Calculations on NaBaAs3O9·3H2O (space group P-1) with r²SCAN0 yield a ΔH_f of -1.5 eV atom⁻¹.
With r2SCAN, we obtain for BeZnSn2As4 (space group I-4) a r2SCAN electronic dielectric constant of 12.40.
With r2SCAN, we obtain for an AlFe6Ge(100) slab (space group P4/mmm) an E_surf of 2.2 J/m2.
With r2SCAN, we obtain for tetravanadium heptoxide (space group P-1) a shear modulus μ of 88 GPa and an elastic modulus (E) of 233 GPa.
With AFQMC on cohesion (against r²SCAN+rVV10), we obtain for vacancy-ordered double perovskite cesium hexachlorotellurate (space group Fm-3m) an AFQMC correction to the cohesive energy of -0.09 eV atom⁻¹.
Calculations on barium triselenide (space group P-421m) with r2SCAN yield a shear modulus μ of 20 GPa and an elastic modulus (E) of 51 GPa.
With r2SCAN, we obtain for ZrZn (space group Pm-3m) a mass density of 7.09 g/cm^3, an E_hull (compound itself excluded from the hull) of -29 meV/atom, a crystal binding energy relative to isolated atoms of 3.90 eV atom⁻¹ and a Fermi-level density of states of 0.16 per eV per atom.
With r2SCAN, we obtain for HgLi3N (space group Pm-3m) a shear modulus μ of 32 GPa and an elastic modulus (E) of 79 GPa.
With PBEsol+DMFT at 600 K, we obtain for MnCaGeO4 (space group Pnma) a spectral weight on magnetic ions normalised to the total at the poorer edge of the DMFT energy gap, assigned 0 if there is no gap or a broad band sets it of 0.00 % and a DMFT average long-lived local moment per Mn atom of 4.87 μB.
Calculations on Pd5LaSb (space group R-3) with r²SCAN+rVV10 yield a mass density of 10.25 g/cm^3, an E_hull (compound itself excluded from the hull) of 20 meV/atom, a crystal binding energy relative to isolated atoms of 4.86 eV atom⁻¹ and a Fermi-level density of states of 0.31 per eV per atom.
With r2SCAN, we obtain for CuRu6Ta5 (space group Immm) a mass density of 14.34 g/cm^3, an E_hull (compound itself excluded from the hull) of 6 meV/atom, a crystal binding energy relative to isolated atoms of 7.17 eV atom⁻¹ and a Fermi-level density of states of 0.55 per eV per atom.
With r²SCAN+DMFT at 600 K, we obtain for TiSc4N5 (space group I4/mmm) a spectral weight on magnetic ions normalised to the total at the poorer edge of the DMFT energy gap, assigned 0 if there is no gap or a broad band sets it of 0.00 %.
With r2SCAN, we obtain for Ti5NbC3 (space group C2/m) a bulk elastic modulus of 167 GPa.
With r²SCAN+rVV10, we obtain for Na3BP2 (space group P21/c) a shear modulus μ of 10 GPa and an elastic modulus (E) of 28 GPa.
With r2SCAN, we obtain for chalcopyrite magnesium silicon diphosphide a mean atomic volume of 21 Å^3/atom. In the lab, MgSiP2 (I-42d) shows a volume of 20.65 Å³/atom (diffraction).
Calculations on lithium hexahydroaluminate (space group R-3) with r2SCAN yield a mean atomic volume of 9 Å^3/atom. As measured, it has a volume of 8.94 Å³/atom (diffraction).
With r2SCAN, we obtain for Zn6Ni6Y (space group Immm) a bulk elastic modulus of 142 GPa.
Calculations on V4Mn5O12 (space group C2/c) with r²SCAN+U yield a mass density of 4.76 g/cm^3 and an E_hull (compound itself excluded from the hull) of 10 meV/atom.
Calculations on the (201) surface of Sc2Au (space group Pnma) with r2SCAN yield a vacuum work function of 3.3 eV.
Calculations on AlCuGeTe4 (space group I-4) with r²SCAN+rVV10 yield a net magnetic moment μ of 0.0 Bohr magnetons per atom.
With r2SCAN, we obtain for Zn4CuRh3 (space group I4/mmm) a bulk elastic modulus of 179 GPa.
With HSE06, we obtain for AlZn2CuTe4 (space group I-42m) a calculated lowest direct bandgap of 2.19 eV and a calculated SOC-corrected band gap of 1.94 eV.
Calculations on the (10-11) surface of Sc4Ir3 (space group R-3) with r2SCAN yield a vacuum work function of 3.2 eV.
Calculations on MnCoLiO4 (space group P4322) with r2SCAN yield a calculated lowest direct bandgap of 1.65 eV.
With r2SCAN, we obtain for the (111) surface of NiB (space group Cmcm) (no spin) a vacuum work function of 5.3 eV.
With r2SCAN, we obtain for RuLaNaH6 (space group F-43m) a ΔH_f of -0.6 eV atom⁻¹.
Calculations on NiAs-type iron monoantimonide (space group P63/mmc) with r2SCAN yield a bulk elastic modulus of 72 GPa.
Calculations on PbCo6La12 (space group Im-3) with PBEsol+DMFT at 600 K with a fixed double counting, paramagnetic yield a calculated paramagnetic-phase band gap from dynamical mean-field theory of 0.0 eV, a DMFT mass renormalization of 1.21, a DMFT electronic specific heat coefficient per formula unit of 25.6 mJ/(mol K²), a largest DMFT instantaneous on-site magnetic moment (z component) of 1.44 μB and a maximum persistent local moment μ_loc (one Cartesian component, paramagnetic DMFT) of 0.16 μB.
With r²SCAN, at 300 K with vibrations, we obtain for AgZn2AlS4 (space group I-42m) a phonon-corrected volume V at 300 K from the r2SCAN meta-GGA of 20.55 Å^3/atom.
Calculations on ordered MgSe0.5S0.5 (space group P-4m2) with AFQMC on cohesion (with the RPA's size correction) yield an E_coh (AFQMC) of 3.777 eV atom⁻¹ and a relative correlation contribution to the cohesive energy of 28 %.
With r2SCAN, we obtain for a TaZrN3(100) slab (space group Pnma) an E_surf of 1.2 J/m2.
Calculations on calcite-type gallium orthoborate (start: r²SCAN) with GW (G0W0@r²SCAN) yield a calculated band gap E_g of 7.3 eV.